With DFT (r2SCAN), we obtain for rhombohedral ordered Mo1.5W1.5Si (No. 155) ((0001) in-plane biaxial strain of +1%) an a-axis lattice constant of 6.998 angstrom, a unit cell dimension c of 8.412 angstrom, a calculated density of 12.51 g/cm3, a mean nearest-neighbour (NN) spacing of 2.526 angstrom, a shortest W–neighbor distance in the first coordination shell of 2.459 angstrom and a maximum distance from W to its first-shell neighbors of 3.028 angstrom.
Calculations on PbSn2ZnTe4 (Pmm2) (at 1.5 GPa) with DFT (r2SCAN) yield an a-axis lattice constant of 4.359 angstrom, a lattice constant b of 6.269 angstrom, a unit cell dimension c of 8.909 angstrom, a calculated density of 6.960 g/cm3, a mean nearest-neighbour (NN) spacing of 2.970 angstrom and a shortest Te–neighbor distance in the first coordination shell of 2.700 angstrom.
Calculations on Ru2Ir9Co (P4/mmm) (at 1.5 GPa) with DFT (r2SCAN) yield an a-axis lattice constant of 3.818 angstrom, a unit cell dimension c of 11.44 angstrom, a calculated density of 19.84 g/cm3, a mean nearest-neighbour (NN) spacing of 2.684 angstrom, a shortest Co–neighbor distance in the first coordination shell of 2.684 angstrom and a maximum distance from Co to its first-shell neighbors of 2.700 angstrom.
With DFT (r2SCAN), we obtain for W4Mo3 (R-3m) an a-axis lattice constant of 4.471 angstrom, a unit cell dimension c of 19.16 angstrom, a calculated density of 15.37 g/cm3 and a mean nearest-neighbour (NN) spacing of 2.736 angstrom.
Calculations on tetragonal ScNbMnFe (No. 131) ((001) in-plane biaxial strain of +4.5%) with DFT (PBEsol) yield an a-axis lattice constant of 4.507 angstrom, a unit cell dimension c of 5.902 angstrom, a calculated density of 6.889 g/cm3, a mean nearest-neighbour (NN) spacing of 2.693 angstrom, a shortest Mn–neighbor distance in the first coordination shell of 2.693 angstrom and a maximum distance from Mn to its first-shell neighbors of 2.693 angstrom.
Calculations on tetragonal Hf2TiRu (No. 123) ((001) in-plane biaxial strain of +1.5%) with DFT (r2SCAN) yield an a-axis lattice constant of 3.272 angstrom, a unit cell dimension c of 6.917 angstrom, a calculated density of 11.35 g/cm3, a mean nearest-neighbour (NN) spacing of 2.848 angstrom, a shortest Hf–neighbor distance in the first coordination shell of 2.805 angstrom and a maximum distance from Hf to its first-shell neighbors of 3.272 angstrom.
In the lab, Ta2Te3 (C2/m) shows b = 3.5, c = 12.237 Å (powder, Guinier X-ray diffraction, on the paper's own axes). With r²SCAN+D3(BJ), we obtain for monoclinic Ta2Te3 (No. 12) (uniaxial [010] strain of -0.5%) an a-axis lattice constant of 14.62 angstrom, a lattice constant b of 3.499 angstrom, a unit cell dimension c of 12.24 angstrom, a calculated density of 9.431 g/cm3, a mean nearest-neighbour (NN) spacing of 2.799 angstrom and a shortest Te–neighbor distance in the first coordination shell of 2.776 angstrom.
With DFT (r2SCAN), we obtain for tetragonal FeSi5 (No. 140) ((001) in-plane biaxial strain of -2%) an a-axis lattice constant of 5.699 angstrom, a unit cell dimension c of 9.247 angstrom, a calculated density of 4.341 g/cm3, a mean nearest-neighbour (NN) spacing of 2.343 angstrom, a shortest Si–neighbor distance in the first coordination shell of 2.312 angstrom and a maximum distance from Si to its first-shell neighbors of 2.681 angstrom.
Measurements on FeCo2Ga (Fm-3m) at ambient pressure find a = 5.737 Å. With DFT (PBEsol), we obtain for FeCo2Ga (Fm-3m) (at 6 GPa) an a-axis lattice constant of 5.611 angstrom, a calculated density of 9.151 g/cm3, a mean nearest-neighbour (NN) spacing of 2.430 angstrom, a shortest Fe–neighbor distance in the first coordination shell of 2.430 angstrom, a maximum distance from Fe to its first-shell neighbors of 2.430 angstrom and a volumetric strain of -2.550 %.
Calculations on orthorhombic Ir2Co3PtAl2 (No. 47) with DFT (r2SCAN) yield an a-axis lattice constant of 3.708 angstrom, a lattice constant b of 3.710 angstrom, a unit cell dimension c of 7.653 angstrom, a calculated density of 12.78 g/cm3 and a mean nearest-neighbour (NN) spacing of 2.609 angstrom.
With r²SCAN+D3(BJ), we obtain for monoclinic WV2MoSe8 (No. 8) ((100) in-plane biaxial strain of -1.6%) an a-axis lattice constant of 12.95 angstrom, a lattice constant b of 3.255 angstrom, a unit cell dimension c of 11.27 angstrom, a calculated density of 7.162 g/cm3, a mean nearest-neighbour (NN) spacing of 2.467 angstrom and a shortest V–neighbor distance in the first coordination shell of 2.411 angstrom.
Experiment gives PbSe (Fm-3m) a density of 8.1 g/cm³ (300 K). With r²SCAN+rVV10, we obtain for orthorhombic lead(II) selenide (No. 63) an a-axis lattice constant of 4.282 angstrom, a lattice constant b of 12.02 angstrom, a unit cell dimension c of 4.439 angstrom, a calculated density of 8.322 g/cm3 and a mean nearest-neighbour (NN) spacing of 2.814 angstrom.
With DFT (r2SCAN), we obtain for orthorhombic TiVO4 (No. 26) an a-axis lattice constant of 2.947 angstrom, a lattice constant b of 4.835 angstrom, a unit cell dimension c of 9.239 angstrom, a calculated density of 4.107 g/cm3 and a mean nearest-neighbour (NN) spacing of 1.843 angstrom.
Experiment gives GeS (Pnma) a = 10.481, b = 3.646, c = 4.299 Å (diffraction, on the paper's own axes) and a density of 4.2 g/cm³ (orthorhombic, B16 type). With r²SCAN+rVV10, we obtain for orthorhombic germanium monosulfide an a-axis lattice constant of 10.59 angstrom, a lattice constant b of 3.602 angstrom, a unit cell dimension c of 4.419 angstrom, a calculated density of 4.126 g/cm3, a mean nearest-neighbour (NN) spacing of 2.422 angstrom and a shortest S–neighbor distance in the first coordination shell of 2.422 angstrom.
Calculations on cubic BFN (No. 225) with DFT (r2SCAN) (remark: not the ground state) yield an a-axis lattice constant of 8.114 angstrom, a calculated density of 6.459 g/cm3 and a mean nearest-neighbour (NN) spacing of 2.180 angstrom.
With r²SCAN+rVV10, we obtain for trigonal ordered ZrSe1.6Te0.4 (No. 156) ((0001) in-plane biaxial strain of -2%) an a-axis lattice constant of 3.750 angstrom, a unit cell dimension c of 31.95 angstrom, a calculated density of 5.731 g/cm3, a mean nearest-neighbour (NN) spacing of 2.706 angstrom, a shortest Se–neighbor distance in the first coordination shell of 2.657 angstrom and a maximum distance from Se to its first-shell neighbors of 2.688 angstrom.
With DFT (PBEsol), we obtain for tetragonal La2NiSnO6 (No. 123) an a-axis lattice constant of 3.943 angstrom, a unit cell dimension c of 8.003 angstrom, a calculated density of 7.358 g/cm3 and a mean nearest-neighbour (NN) spacing of 2.098 angstrom.
With DFT (r2SCAN), we obtain for trigonal BaBiAsO6 (No. 149) an a-axis lattice constant of 5.286 angstrom, a unit cell dimension c of 5.776 angstrom, a calculated density of 6.144 g/cm3 and a mean nearest-neighbour (NN) spacing of 1.979 angstrom.
With DFT (r2SCAN), we obtain for TiNb3CN3 (P3m1) (-3.6% uniaxial strain along [11-20]) an a-axis lattice constant of 3.033 angstrom, a unit cell dimension c of 10.84 angstrom, a calculated density of 7.472 g/cm3, a mean nearest-neighbour (NN) spacing of 2.168 angstrom, a shortest Nb–neighbor distance in the first coordination shell of 2.165 angstrom and a maximum distance from Nb to its first-shell neighbors of 2.297 angstrom.
With hybrid DFT (HSE06), we obtain for monoclinic In3Al2As2Sb3 (No. 8) an a-axis lattice constant of 14.55 angstrom, a lattice constant b of 4.385 angstrom, a unit cell dimension c of 10.77 angstrom, a calculated density of 5.081 g/cm3, a mean nearest-neighbour (NN) spacing of 2.607 angstrom and a conventional unit cell angle β of 119.6 degrees.
Calculations on orthorhombic Ga5N2P2As (No. 44) (uniaxial [010] strain of -1%) with DFT (r2SCAN) yield an a-axis lattice constant of 3.653 angstrom, a lattice constant b of 3.616 angstrom, a unit cell dimension c of 25.09 angstrom, a calculated density of 5.145 g/cm3, a mean nearest-neighbour (NN) spacing of 2.182 angstrom and a shortest P–neighbor distance in the first coordination shell of 2.302 angstrom.
With HSE06+D3, we obtain for C4H4Cl2HgN2O (P21/c) (at 1.5 GPa) an a-axis lattice constant of 10.09 angstrom, a lattice constant b of 4.164 angstrom, a unit cell dimension c of 16.64 angstrom, a calculated density of 3.492 g/cm3, a mean nearest-neighbour (NN) spacing of 1.384 angstrom and a shortest C–neighbor distance in the first coordination shell of 1.077 angstrom.
Calculations on C10H12O8 (P-1) (at 3 GPa) with r²SCAN+D3(BJ) yield an a-axis lattice constant of 4.641 angstrom, a lattice constant b of 6.785 angstrom, a unit cell dimension c of 8.292 angstrom, a calculated density of 1.761 g/cm3, a mean nearest-neighbour (NN) spacing of 1.165 angstrom and a shortest C–neighbor distance in the first coordination shell of 1.080 angstrom.
With DFT (r2SCAN), we obtain for rhombohedral ordered Ta0.5Nb0.5Mo6 (No. 148) ((0001) in-plane biaxial strain of +1.5%) an a-axis lattice constant of 12.03 angstrom, a unit cell dimension c of 5.424 angstrom, a calculated density of 10.45 g/cm3, a mean nearest-neighbour (NN) spacing of 2.707 angstrom, a shortest Ta–neighbor distance in the first coordination shell of 2.712 angstrom and a maximum distance from Ta to its first-shell neighbors of 2.796 angstrom.
When Al2SiO5 (P-1) is measured, a = 7.12, b = 7.848, c = 5.574 Å (single crystal, single-crystal X-ray diffraction, on the paper's own axes). When unstrained Al2SiO5 (kyanite, P-1) is measured, the density is 3.6 g/cm³ (specific gravity). Calculations on kyanite (Al2SiO5) ((001) in-plane biaxial strain of +2%) with DFT (r2SCAN) yield an a-axis lattice constant of 5.679 angstrom, a lattice constant b of 7.265 angstrom, a unit cell dimension c of 7.781 angstrom, a calculated density of 3.568 g/cm3 and a mean nearest-neighbour (NN) spacing of 1.718 angstrom.
Calculations on monoclinic Na2AuGaF6 (No. 12) with hybrid DFT (HSE06) yield an a-axis lattice constant of 7.070 angstrom, a lattice constant b of 8.798 angstrom, a unit cell dimension c of 5.544 angstrom, a calculated density of 4.771 g/cm3, a mean nearest-neighbour (NN) spacing of 1.989 angstrom and a conventional unit cell angle β of 120.5 degrees.
Calculations on tetragonal Ru2NiAl3 (No. 123) with DFT (r2SCAN) yield an a-axis lattice constant of 2.977 angstrom, a unit cell dimension c of 8.683 angstrom, a calculated density of 7.376 g/cm3 and a mean nearest-neighbour (NN) spacing of 2.541 angstrom.
With DFT (r2SCAN), we obtain for MoPt4Ni3 (I4/mmm) (at 1.5 GPa) an a-axis lattice constant of 3.831 angstrom, a unit cell dimension c of 14.71 angstrom, a calculated density of 16.19 g/cm3, a mean nearest-neighbour (NN) spacing of 2.630 angstrom, a shortest Pt–neighbor distance in the first coordination shell of 2.617 angstrom and a maximum distance from Pt to its first-shell neighbors of 2.709 angstrom.
With DFT (PBEsol), we obtain for triclinic Pt7Ni4 (No. 2) ((010) in-plane biaxial strain of -1%) an a-axis lattice constant of 4.555 angstrom, a lattice constant b of 4.706 angstrom, a unit cell dimension c of 6.999 angstrom, a calculated density of 18.02 g/cm3, a mean nearest-neighbour (NN) spacing of 2.603 angstrom and a shortest Pt–neighbor distance in the first coordination shell of 2.590 angstrom.
With hybrid DFT (HSE06), we obtain for orthorhombic CaMgTi4O10 (No. 38) an a-axis lattice constant of 11.42 angstrom, a lattice constant b of 3.722 angstrom, a unit cell dimension c of 10.47 angstrom, a calculated density of 3.103 g/cm3, a mean nearest-neighbour (NN) spacing of 1.832 angstrom and a shortest O–neighbor distance in the first coordination shell of 1.651 angstrom.
When MgGeN2 (Pna21) is measured, the density is 4.41 g/cm³ (X-ray density, X-ray powder diffraction). With hybrid DFT (HSE06), we obtain for MgGeN2 (R-3m) an a-axis lattice constant of 2.950 angstrom, a unit cell dimension c of 14.86 angstrom, a calculated density of 5.560 g/cm3, a mean nearest-neighbour (NN) spacing of 2.067 angstrom, a shortest Ge–neighbor distance in the first coordination shell of 2.026 angstrom and a maximum distance from Ge to its first-shell neighbors of 2.026 angstrom.
As measured, BNH2 (P43212) has a = 5.463, c = 16.315 Å (diffraction) and a density of 1.115 g/cm³ (tetragonal, 115 K, calculated from lattice parameters). With r²SCAN+D3(BJ), we obtain for BNH2 (P43212) an a-axis lattice constant of 5.250 angstrom, a unit cell dimension c of 15.93 angstrom, a calculated density of 1.218 g/cm3, a mean nearest-neighbour (NN) spacing of 1.101 angstrom, a shortest H–neighbor distance in the first coordination shell of 1.008 angstrom and a maximum distance from H to its first-shell neighbors of 1.194 angstrom.